the Hubbard-I limit (on PBEsol, with multiplets scaled to measurement) run on SmAu2Ge2 in I4/mmm finished: f ion's valence in the Hubbard-I limit = 3, energy to bring an electron from the filled bands into the f shell, in the Hubbard-I limit = 0.6 eV
the Hubbard-I limit (on PBEsol, with multiplets scaled to measurement) run on Sm3BiN in Pm-3m finished: f ion's valence in the Hubbard-I limit = 3, energy to bring an electron from the filled bands into the f shell, in the Hubbard-I limit = 0.6 eV